First-principles data

Q: What does r²SCAN+D3(BJ)-ATM give for SnGe$_{2}$SiS$_{8}$ [P$\bar{4}$, No. 81]?
A: The average volume per atom is 24 Å³/atom.

Task: estimate the HSE result for Sc$_{4}$PSe$_{3}$ [Pm$\bar{3}$m, No. 221].
Answer: lowest zone-center optical phonon frequency (negative if imaginary) 79.42 1/cm

Q: What does LDA give for Ir2CuZn [P4mm]?
A: The DOS near E$_{F}$ (about ±0.2 eV) is 0.751 states/eV per atom and the average band velocity magnitude at E$_{F}$ is 3.655 10⁵ m/s.

Task: estimate the GGA-PBEsol result for the strontium nickel arsenide SrNi$_{2}$As$_{2}$ [I4/mmm, No. 139] (-1.5% equibiaxial strain in (100)).
Answer: average volume per atom 17 Å³/atom

Task: estimate the optB88-vdW result for the hafnium bismuth nitride Hf$_{2}$BiN [P6$_{3}$/mmc, No. 194].
Answer: DOS near E$_{F}$ (about ±0.2 eV) 0.515 states/eV per atom

Q: What does SOGGA give for K2NiF4-type Ba$_{2}$ZrO$_{4}$ (9 GPa)?
A: The lowest zone-center optical phonon frequency (negative if imaginary) is 97.70 1/cm, the mean clamped-ion dielectric constant is 4.680, the directionally averaged long-wavelength refractive index is 2.163 and the birefringence n$_{∥}$ − n$_{⊥}$ relative to the optic axis is 0.051.

Task: estimate the optB88-vdW result for Co2NiAl [P4/mmm].
Answer: magnetic moment per atom 0.7 μ_B/atom

Q: What does optB88-vdW give for TiNBr [R$\bar{3}$m, No. 166] (uniaxially strained by -3% along [11$\bar{2}$0], zero transverse strain)?
A: The theoretical E$_{g}$^dir is 1.097 eV.

Q: What does r²SCAN give for the strontium nickel silicide SrNi$_{2}$Si$_{2}$ [I4/mmm, No. 139] (-1.2% equibiaxial strain in (001))?
A: The average volume per atom is 17 Å³/atom.

Task: estimate the HSE result for the Ta-Nb-W-Ti compound TaNb$_{2}$W$_{2}$Ti [Cmmm, No. 65].
Answer: average volume per atom 17 Å³/atom

Q: What does r²SCAN give for the beryllium mercury zinc telluride BeHg$_{2}$ZnTe$_{4}$ [R3m, No. 160] (+2.4% equibiaxial strain in (10$\bar{1}$0)) (remark: without LO-TO splitting)?
A: The top zone-centre optical mode is 440 1/cm.

Task: estimate the GGA-PBEsol result for PbGeSi$_{4}$ [Cm, No. 8].
Answer: heat of formation 0.2 eV atom⁻¹

Task: estimate the N12 result for Mn$_{2}$RuC$_{6}$N$_{6}$ [P$\bar{3}$1m, No. 162] (remark: not the ground state).
Answer: maximum local spin moment 4.365 Bohr magnetons

Task: estimate the PET-OMAD-S (machine-learned potential) result for the iridium boride Ir$_{2}$B [Pnnm, No. 58].
Answer: heat of formation 0.0 eV atom⁻¹

Task: estimate the HSE12 result for Ti4GaC2Se [P-6m2].
Answer: theoretical band gap 0.0 eV

Q: What does GGA-PBEsol give for the calcium lanthanum tantalum oxide Ca$_{2}$LaTaO$_{6}$ [R$\bar{3}$, No. 148] (-0.8% equibiaxial strain in (0001)) (remark: without LO-TO splitting)?
A: The top zone-centre optical mode is 761 1/cm.

Q: What does r²SCAN give for KNa$_{2}$TlBr$_{2}$Cl$_{2}$ [P2/m, No. 10]?
A: The largest normal-mode wavenumber at the simulation cell's Brillouin-zone center is 185.8 1/cm and the ΔH$_{mix}$ relative to KNa$_{2}$TlCl$_{4}$ (P2/m) and KNa$_{2}$TlBr$_{4}$ (P2/m) is 11.03 meV atom⁻¹.

Q: What does HSE give for the Hf-Zr-Co-Zn compound HfZrCo$_{2}$Zn [Imm2, No. 44] ([010] axis strained uniaxially by +1.5%)?
A: The average volume per atom is 15 Å³/atom.

Q: What does GGA-PBEsol give for Ta$_{3}$Ge$_{4}$Si$_{2}$ [C222, No. 21]?
A: The average volume per atom is 15 Å³/atom.

Task: estimate the r²SCAN result for the lithium oxide Li$_{2}$O [Fm$\bar{3}$m, No. 225] ([001] axis strained uniaxially by +3%).
Answer: average volume per atom 8 Å³/atom
Measurements on unstrained Li2O (Fm-3m) find a volume of 8.23 Å³/atom (diffraction).

Q: What does HSE give for the silver copper manganese oxide AgCuMn$_{2}$O$_{4}$ [P$\bar{6}$m2, No. 187] (remark: not the ground state)?
A: The magnetic moment per atom is 1.0 μ_B/atom.

Q: What does HSE give for AlIn3P2AsSb [P1] (remark: without LO-TO splitting)?
A: The top zone-centre optical mode is 408 1/cm.

Q: What does r²SCAN give for the Hf-Ti-Al compound HfTi$_{2}$Al$_{4}$ [I4/mmm, No. 139]?
A: The phonon-limited in-plane resistivity ρ$_{ab}$ at 300 K is 39.00 uOhm cm, the c-axis ρ$_{e}$-ph at 300 K is 20.25 uOhm cm, the λ$_{e}$-ph is 0.398 and the electronic mean free path ℓ at 300 K is 4.752 nm.

Q: What does HSE give for the Ba-Ag-Sn compound BaAgSn [P$\bar{6}$m2, No. 187] (remark: without LO-TO splitting)?
A: The top zone-centre optical mode is 123 1/cm.